Simulation summary

With PBE, we obtain for MnOs4C2P in I4/mcm a cell length a of 5.561 Å and a c-axis length of 12.80 Å.
With PBEsol, we obtain for Mo5Cr2 in Fmmm a cell length a of 3.072 Å, a unit cell dimension b of 4.350 Å, a c-axis length of 29.88 Å, a density of 9.709 g/cc, an avg. NN distance rNN of 2.585 Å and a d_min(Cr–first shell) of 2.552 Å.
With PBEsol, we obtain for GeSi5N8 in Pm (+1.6% biaxial strain in the (001) plane) a cell length a of 7.801 Å, a unit cell dimension b of 2.986 Å, a c-axis length of 7.662 Å, a density of 3.510 g/cc, an avg. NN distance rNN of 1.748 Å and a d_min(Si–first shell) of 1.721 Å.
In the lab, CuIr2S4 (Fd-3m) shows a = 9.847 Å (cuproiridsite) and a density of 7.84 g/cm³ (cuproiridisite). Calculations on spinel CuIr2S4 with PBE yield a cell length a of 9.929 Å, a density of 7.820 g/cc and an avg. NN distance rNN of 2.348 Å.
In experiments on Li2AuSn (F-43m) at ambient pressure, a = 6.438 Å (diffraction). With PBEsol, we obtain for Li2AuSn in F-43m (under an applied pressure of 6 GPa) a cell length a of 6.291 Å, a density of 8.791 g/cc, an avg. NN distance rNN of 2.724 Å, a d_min(Au–first shell) of 2.724 Å, a maximum first-shell bond length around gold of 2.724 Å and a volume change of -7.265 %.
As measured, RbC8 (KC8 type, Fddd) has a = 4.94, c = 22.73 Å (on the paper's own axes). With r2SCAN, we obtain for rubidium graphite in Fddd (under an applied pressure of 16 GPa) a cell length a of 4.868 Å, a unit cell dimension b of 8.433 Å, a c-axis length of 19.49 Å, a density of 3.014 g/cc, an avg. NN distance rNN of 1.559 Å and a d_min(Rb–first shell) of 2.814 Å.
With PBEsol, we obtain for PdNiGe2 in Pmn2_1 (-1.2% (001) biaxial strain) a cell length a of 3.476 Å, a unit cell dimension b of 5.470 Å, a c-axis length of 6.067 Å, a density of 8.935 g/cc, an avg. NN distance rNN of 2.402 Å and a d_min(Ge–first shell) of 2.391 Å.
With PBE, we obtain for Zr2Ge2PCl in P4mm a cell length a of 3.691 Å, a c-axis length of 8.095 Å, a density of 5.934 g/cc and an avg. NN distance rNN of 2.702 Å.
Calculations on SiGeO4 in I4_1md with PBEsol yield a cell length a of 6.099 Å, a c-axis length of 5.568 Å, a density of 5.283 g/cc and an avg. NN distance rNN of 1.788 Å.
Calculations on GeSnSSe in R3m (under an applied pressure of 4 GPa) with PBEsol yield a cell length a of 3.910 Å, a c-axis length of 19.34 Å, a density of 5.881 g/cc, an avg. NN distance rNN of 2.717 Å, a d_min(Sn–first shell) of 2.757 Å and a maximum first-shell bond length around tin of 2.939 Å.
Calculations on BaSrTi2O6 in Pm (-1.5% uniaxial strain along [100]) with PBE yield a cell length a of 3.974 Å, a unit cell dimension b of 3.969 Å, a c-axis length of 8.148 Å, a density of 5.385 g/cc, an avg. NN distance rNN of 2.066 Å and a d_min(Ti–first shell) of 1.827 Å.
Calculations on RuFe in Cm with PBEsol (remark: doubtful) yield a cell length a of 8.450 Å, a unit cell dimension b of 2.573 Å, a c-axis length of 7.144 Å, a density of 11.10 g/cc, an avg. NN distance rNN of 2.501 Å and an angle between the a and c axes of the conventional cell of 114.9 deg.